compound; symmetry; system; method; E_vac − E_CBM [eV]; observed
wurtzite gallium(III) arsenide(10-10) slab; -; 7.0 Å thin film; HSE06@PBE; 3.7; GaAs (F-43m): electron affinity 4.07 eV (300 K)
Mg2SSe(11-20) slab; R3m; 6.2 Å thin film; PBE; 3.2; -
aluminium nitride (AlN); F-43m; (110) slab, 12.4 Å thin film; RPBE; 2.7; AlN (P63mc): electron affinity 1.9 eV
wurtzite cadmium(II) telluride(11-20) slab; -; 6.9 Å thin film; PBEsol; 3.6; CdTe (F-43m): electron affinity 4.28 eV